1. Ga$_2$In$_2$AsPSb$_2$ (space group Pm): DFT-LDA (remark: doubtful: it includes the strain energy of another functional's geometry) energy of formation -0.11 eV/atom
2. ordered W$_{0.25}$Mo$_{0.75}$Si$_2$ (space group C2/m), -1.6% biaxial strain in the (001) plane: r²SCAN density of states within about 0.4 eV of the Fermi level 0.091 states/eV per atom, energy relative to the unstrained cell 12.23 meV/atom, mean in-plane stress, positive in tension -9.239 GPa
3. orthorhombic PtSi, at 6 GPa: PET-MAD-S 1.6 (machine-learned potential) (remark: without LO-TO splitting) top optical phonon 400 cm-1
4. ordered PtGe$_{0.25}$Si$_{0.75}$ (space group Pmc2$_1$): GGA-PBEsol density 12.78 g/cm³, mean distance to the nearest neighbour 2.433 Å, lattice constant a 3.621 Å, lattice constant b 11.96 Å, lattice constant c 5.625 Å, mean distance from the Pt site to its 10 nearest neighbours 2.685 Å
5. zinc-blende Si$_{0.5}$Sn$_{0.5}$: GGA-PBEsol density 4.519 g/cm³, mean distance to the nearest neighbour 2.597 Å, lattice constant a 5.998 Å, shortest distance from Sn to another atom 2.597 Å
6. InAgCa$_2$O$_4$ (space group P4/mmm): GGA-PBE computed smallest direct gap 1.707 eV
7. AlSc$_5$N$_6$ (space group C2/m), -2% biaxial strain in the (001) plane: GGA-PBEsol (remark: doubtful: the gap is so narrow that the bands may be crossed or inverted) computed smallest direct gap 0.021 eV
8. ordered ZnS$_{0.5}$Se$_{0.5}$ (space group F$\bar{4}$3m): PET-MAD-S 1.6 (machine-learned potential) energy of formation -0.94 eV/atom
9. ZnO (space group P4$_2$/mnm), +1% uniaxial strain along [001]: GGA-PBE computed band gap 0.76 eV; vs lab value: unstrained ZnO (phase not stated): band gap = 3.2 eV (probably optical gap)
10. AlGa$_5$N$_6$ (space group P31m): GGA-PBEsol hole mass (harmonic mean over directions) 0.471 m_e
11. CdCl$_2$ (space group R$\bar{3}$m), +3% biaxial strain in the (0001) plane: PBE+D3(BJ) strain normal to the (0001) plane -3.090 %
12. YKS$_2$ (space group R$\bar{3}$m): RPBE computed band gap 2.53 eV; vs lab value: YKS2 (R-3m): band gap = 4.01 eV (doped, band edge in photoluminescence excitation)